indium(II) sulfide (InS) (#166), (0001) biaxial strain, ε = -3%
functional: rev-vdW-DF2
remark: without LO-TO splitting
highest zone-center phonon frequency: 302 cm⁻¹
measured: unstrained InS (Pnnm): highest zone-centre phonon 317.6 cm⁻¹ (single crystal, 300 K, Raman scattering)

LuH₂Se₂Cl (#11)
functional: DFT (PBEsol)
bulk modulus: 19 GPa

TiMoPtAl₅ (#25)
functional: r2SCAN meta-GGA
volume: 15.1 Å³ per atom

Lu₂TiO₅ (#15)
functional: DFT (PBEsol)
calculated smallest direct gap: 3.044 eV

ScGaAl₂N₄ (#99)
functional: PET-MAD-S 1.6 (machine-learned potential)
lowest optical phonon at the zone centre (negative if imaginary): 151.4 cm⁻¹
mean lattice thermal conductivity at 300 K: 7.018 W/(m K)
lattice thermal conductivity across the c axis at 300 K: 7.250 W/(m K)
lattice thermal conductivity along the c axis at 300 K: 6.554 W/(m K)
mean lattice thermal conductivity at 300 K with a single isotope of each element: 7.029 W/(m K)

AgNi₂Co₃ (#123)
functional: r2SCAN+rVV10
net magnetic moment: 1.17 μB per atom

V2In (I4/mmm), -2% biaxial strain in the (001) plane
functional: DFT (PBEsol)
density of states within about 0.2 eV of the Fermi level: 0.671 states/eV per atom
mean Fermi velocity: 3.641 10⁵ m/s
energy relative to the unstrained cell: 11.50 meV/atom
mean in-plane stress, positive in tension: -6.064 GPa

Ba₂SrBi₂ (#164)
functional: r2SCAN meta-GGA
remark: without LO-TO splitting
highest zone-center phonon frequency: 102 cm⁻¹

LaYCuZn (#99), using the LaYAuZn cell parameters
functional: HSE06 hybrid DFT
density of states within about 0.2 eV of the Fermi level: 0.762 states/eV per atom
mean Fermi velocity: 3.682 10⁵ m/s

3R-moly disulfide (#160), sheared by +2.4% between the [11̄00] and [0001] axes
functional: HSE06+D3
calculated band gap: 1.57 eV

Sr2ScO3Cl (P4/nmm)
functional: DFT (PBEsol)
calculated band gap: 3.96 eV

Zr2Se (P63/mmc), +1.5% biaxial strain in the (11-20) plane, other dimensions held
functional: PET-MAD-S 1.6 (machine-learned potential)
lowest optical phonon at the zone centre (negative if imaginary): 67.33 cm⁻¹

MgPtCuIn (#216)
functional: WC
density of states within about 0.2 eV of the Fermi level: 0.295 states/eV per atom
mean Fermi velocity: 11.25 10⁵ m/s

CsRb2Ir3S6 (Cm), +2% biaxial strain in the (001) plane, other dimensions held
functional: DFT (PBEsol)
lowest optical phonon at the zone centre (negative if imaginary): 67.43 cm⁻¹

Y2Zn2NiPtGe4 (C222)
functional: r2SCAN+rVV10
formation energy: -0.68 eV per atom

SrGeS2 (Pm)
functional: ωB97X
calculated smallest direct gap: 5.386 eV

In₃AlP₃Sb (#8)
functional: r2SCAN meta-GGA
mean electron effective mass: 0.10 electron masses

BaCaZr2O6 (Imm2)
functional: HSE06 hybrid DFT
calculated smallest direct gap: 5.331 eV

w-BN (P63mc), +1.5% shear strain between [11-20] and [1-100]
functional: DFT (PBEsol)
lowest optical phonon at the zone centre (negative if imaginary): 467.8 cm⁻¹

Al₅P₄As (#160)
functional: DFT-LDA
mean electron effective mass: 0.31 electron masses

Ca3Sb2S4Te2 (R-3m), +1.5% biaxial strain in the (0001) plane
functional: HSE06+D3(BJ)
remark: without LO-TO splitting
highest zone-center phonon frequency: 322 cm⁻¹

CsRbSrCaAs₂ (#25)
functional: r2SCAN meta-GGA
density: 3.574 g/cm³
mean distance to the nearest neighbour: 3.227 Å
mean distance from Rb to its nearest neighbour: 3.569 Å
mean distance from Cs to its nearest neighbour: 3.591 Å

BaMg2AgGa (I4mm)
functional: DFT (PBEsol)
remark: doubtful: it relaxed to a cell whose proportions differ from the given one's by over 8%
resistivity times mean free path, ρλ (along c): 16.77 10⁻¹⁶ Ω m²

Cd₂GeSe₄ (#82)
functional: SCAN
hole mass (harmonic mean over directions): 0.343 m_e

RbNaAg₂Se₂Te₄ (#5)
functional: r2SCAN meta-GGA
remark: doubtful: the cell and its end members may not have kept one structure
energy of mixing from RbAgSeTe2 and NaAgSeTe2 in the C2/c structure: 8.777 meV/atom

Pd5Sn (C2/m), +3% biaxial strain in the (010) plane
functional: r2SCAN meta-GGA
remark: without LO-TO splitting
highest zone-center phonon frequency: 197 cm⁻¹

LaBiGa₂O₆ (#44)
functional: r2SCAN meta-GGA
remark: doubtful: two programs disagree under PBEsol
hole mass (harmonic mean over directions): 2.721 m_e

CoNiRu₄ (#123)
functional: r2SCAN meta-GGA
lowest optical phonon at the zone centre (negative if imaginary): 99.20 cm⁻¹

Sr₂Pd₃O₅ (#65)
functional: r2SCAN+rVV10
density of states within about 0.2 eV of the Fermi level: 0.538 states/eV per atom

BaPt₄Cd (#216), (001) biaxial strain, ε = -1%
functional: PET-MAD-S 1.6 (machine-learned potential)
remark: without LO-TO splitting
highest zone-center phonon frequency: 201 cm⁻¹

CrB-type YGe, +1.6% (001) biaxial strain, out-of-plane dimension fixed
functional: HSEsol
remark: without LO-TO splitting
highest zone-center phonon frequency: 207 cm⁻¹

CsBrF2 (Pnnm)
functional: r2SCAN meta-GGA
formation energy: -1.94 eV per atom